MACE-MPA-0 (machine-learned potential) gives trigonal ZrCu2P2 in P-3m1 (+1.6% biaxial strain in the (0001) plane, other dimensions held) an energy relative to the unstrained cell of 7.132 meV/atom and a mean in-plane stress, positive in tension of 4.423 GPa.
PBE predicts that ZrPdAuIn in P4mm has a calculated band gap of 0.00 eV.
HSE06 gives TiSiC2 in P3m1 (+1.5% biaxial strain in the (0001) plane, other dimensions held) a calculated band gap of 1.79 eV.
LDA gives orthorhombic MgKHBr2 in Pmmm a volume of 21.9 Å³/atom.
SevenNet-l3i5 (machine-learned potential) gives trigonal lanthanum lutetium oxide in P3m1 (+2% uniaxial strain along [0001]) a volume of 14.9 Å³/atom.
HSE06@PBE gives a free-standing 2D crystal of GeSb2Se4 (remark: doubtful) an ionization potential of 5.05 eV.
PBE predicts that orthorhombic Ni6FeCu in Cmmm has a magnetic moment of 0.76 μB/atom.
PBEsol predicts that tetragonal VSrSb2 in I4/mmm (-0.5% biaxial strain in the (110) plane) has a volume of 25.8 Å³/atom.
MACE-MPA-0 (machine-learned potential) predicts that tetragonal NbHfCa2O6 in P4/mmm has a lowest optical phonon at the zone centre (negative if imaginary) of -155.4 cm⁻¹.
r²SCAN predicts that CSiO4 in I41md (+2.4% uniaxial strain along [110]) has a lattice constant a of 5.526 Å, a lattice constant c of 7.476 Å, a density of 3.030 g/cm³, a mean distance to the nearest neighbour of 1.413 Å, a shortest distance from C to its first shell of neighbours of 1.160 Å and a longest distance from C to its first shell of neighbours of 1.160 Å.
SevenNet-0+D3(BJ) (machine-learned potential) gives rock-salt cadmium monosulfide a volume of 20.0 Å³/atom. When CdS (F-43m) is measured, the volume is 24.81 Å³/atom (diffraction).
PBEsol predicts that SrLaCuO4 in Fmm2 has a density of states within about 0.4 eV of the Fermi level of 0.256 states/eV per atom.
PBEsol predicts that tetragonal molybdenum boron carbide in I-4m2 has a formation energy of 0.02 eV/atom.
PBEsol predicts that monoclinic NbTaAl2S8 in C2 (+3% biaxial strain in the (001) plane) has an electron effective mass of 0.69 m_e.
PBEsol predicts that 4H-Cu in P63/mmc has a density of states at the Fermi level of 0.304 states/eV per atom and a mean Fermi velocity of 9.714 10⁵ m/s.
MACE-MPA-0 (machine-learned potential) predicts that trigonal Cu5Pt in P-3m1 has a volume of 12.9 Å³/atom.
optB88-vdW gives monoclinic GeSi2C2Sn in Cm (+1.5% uniaxial strain along [010], other dimensions held) a calculated band gap of 0.00 eV.
LDA gives SiSn in P63mc a shear modulus (Hill average) of 43.39 GPa, a Young's modulus (Hill average) of 106.9 GPa, an elastic constant C11 of 131.2 GPa, an elastic constant C12 of 39.27 GPa and an elastic constant C13 of 26.38 GPa.
PET-OMAD-S (machine-learned potential) predicts that cubic MoPbO3 (at 2 GPa) has a lowest optical phonon at the zone centre (negative if imaginary) of 41.06 cm⁻¹.
LDA gives hexagonal BiWF in P-6m2 (at 1 GPa) a volume of 17.7 Å³/atom.
PBE gives tetragonal Al3Cu in P4/mmm a density of 3.978 g/cm³, a mean distance to the nearest neighbour of 2.670 Å, a lattice constant a of 2.798 Å, a lattice constant c of 7.702 Å and a mean distance from the Cu site to its 12 nearest neighbours of 2.684 Å.
vdW-DF-cx gives tetragonal PbSnPt5 in P4/mmm a formation energy of -0.11 eV/atom.
PBE gives tetragonal GeSn2N4 in I-42d (at 8 GPa) a calculated band gap of 0.94 eV.
LDA gives Mg6SeTe5 in Cmmm (remark: doubtful: it includes the strain energy of another functional's geometry) a formation energy of -0.85 eV/atom.
HSE06@PBE gives monoclinic Zn2SnMgO4 in Cm a calculated smallest direct gap of 2.934 eV.
PBEsol gives tetragonal Ni7Co2Fe3 in P-4m2 (-2.4% biaxial strain in the (001) plane) a lattice constant a of 3.417 Å, a lattice constant c of 10.65 Å, a density of 9.300 g/cm³, a mean distance to the nearest neighbour of 2.416 Å, a shortest distance from Co to its first shell of neighbours of 2.416 Å and a longest distance from Co to its first shell of neighbours of 2.462 Å.
PBEsol predicts that rhombohedral nickel monoaluminide in R-3m (+1.6% biaxial strain in the (0001) plane, other dimensions held) has a density of states within about 0.2 eV of the Fermi level of 0.412 states/eV per atom and a mean Fermi velocity of 6.278 10⁵ m/s.
PBE+D3(BJ) gives orthorhombic tungstia in Cmcm a hole mass (harmonic mean over directions) of 1.788 m_e.
PBEsol gives In4TeSeS2 in Pm (remark: without LO-TO splitting) a highest zone-center phonon of 288 cm-1.
r²SCAN gives In2Al5PAs6 in Cm (+3.6% shear strain between [100] and [010]) a mean distance to the nearest neighbour of 2.457 Å, a shortest distance from In to its first shell of neighbours of 2.595 Å and a longest distance from In to its first shell of neighbours of 2.633 Å.
optB88-vdW gives rhombohedral Bi2TeSe in R-3m a density of states within about 0.2 eV of the Fermi level of 0.637 states/eV per atom.
PET-OMat-S (machine-learned potential) predicts that BaTiS3 in P63/mmc has a formation energy of -1.66 eV/atom.